Calculated properties

Crystal	Symmetry	Case	Functional	Remark	Result	experiment
CuMnSb	I-4m2	uniaxial strain ε = +2% along [110]	PBE	-	volume 19 Å³ per atom	-
Ag2NiSn	Fm-3m	-	PBEsol	doubtful: it includes the strain energy of another functional's geometry	formation energy 0.2 eV per atom	-
TiO2 (titanium dioxide)	Fd-3m	uniaxially strained by -2.4% along [001], zero transverse strain	HSE06	-	theoretical band gap 4.9 eV	unstrained TiO2 (phase not stated): band gap 3.0 eV (298 K)
Pt4GeSi3	Pm	-1% uniaxial strain along [100]	PBEsol	-	volume 15 Å³ per atom	-
AgInPdRe	F-43m	-	PBE	-	volume 17 Å³ per atom	-
H7Na5O18Se4	P-1	ε_biax = +1.2% in the (010) plane	PBEsol	-	volume 12 Å³ per atom	unstrained H7Na5O18Se4 (P-1): volume 11.94 Å³/atom (diffraction)
BaF6Rb2Zn	P4/mmm	-	PBEsol	-	formation energy -2.8 eV per atom	-
cubic perovskite strontium titanate	-	ε_biax = -3% in the (111) plane	r²SCAN	-	theoretical band gap 2.4 eV	unstrained SrTiO3 (perovskite, Pm-3m): band gap 3.25 eV (ellipsometry)
NbMo2ReS8	P3m1	-1.5% biaxial strain in the (0001) plane	LDA	-	net magnetic moment 0.0 μB per atom	-
HfN2Nb	P-6m2	-	LDA	-	density of states within about 0.2 eV of the Fermi level 0.336 states/eV per atom; mean Fermi velocity 4.708 10⁵ m/s	-
CuPt-ordered In0.5Ga0.5P	R3m	under 4.5 GPa	PET-OMat-S+D3(BJ) (machine-learned potential)	-	volume 22 Å³ per atom	-
ordered YGa1.5Al0.5N3	Cm	-	AM05	-	hole mass (harmonic mean over directions) 1.228 m_e	-
CdSnO3 (cadmium metastannate)	C2/m	ε_biax = -2.4% in the (100) plane	LDA	doubtful	hole mass (harmonic mean over directions) 0.852 m_e	-
CuAu-ordered GaAlN2	P-4m2	+1.5% uniaxial strain along [001]	HSE06@PBE	-	theoretical band gap 3.9 eV	-
Co5Ni2Cu	P3m1	on the lattice of Co5Ag2Cu	LDA	-	density of states within about 0.2 eV of the Fermi level 1.066 states/eV per atom; spin polarisation near the Fermi level -66.94 %; largest spin moment on one atom 1.711 μB	-
BN (boron nitride)	P-6m2	+0.75% [1-100]/[0001] shear strain	GW (G0W0@PBEsol)	-	theoretical smallest direct gap 6.109 eV	BN (hexagonal (layered), P63/mmc): smallest direct gap 6.42 eV (film, 300 K, photocurrent excitation spectroscopy)
ordered Cd0.25Zn0.75S	Amm2	-	PW91	-	mean electron effective mass 0.17 electron masses	-
CaCdF2H2	Cmmm	-	vdW-DF-C09	-	mean electron effective mass 0.43 electron masses	-
AlSe3Y	P6_3/mmc	-	PBEsol	-	energy relative to the Imma structure -28.49 meV/atom	-
CuNaO	I4/mmm	(100) biaxial strain, ε∥ = -4.5%, ε⊥ = 0	SevenNet-l3i5 (machine-learned potential)	-	energy relative to the unstrained cell 20.99 meV/atom; mean in-plane stress, positive in tension -5.480 GPa	-
Mn3GaN	P4/mmm	-	PBEsol	not the ground state	net magnetic moment 0.0 μB per atom	-
beta-Sn3N4	P63/m	-	r2SCAN+D3(BJ)	-	volume 17 Å³ per atom	-
marcasite-type RuSb2	Pnnm	-	r2SCAN+rVV10	-	volume 21 Å³ per atom	volume 21.05 Å³/atom (diffraction)
Y3In2Al2GaN8	Cm	-2.4% uniaxial strain along [100]	PBEsol	doubtful	mean electron effective mass 0.45 electron masses	-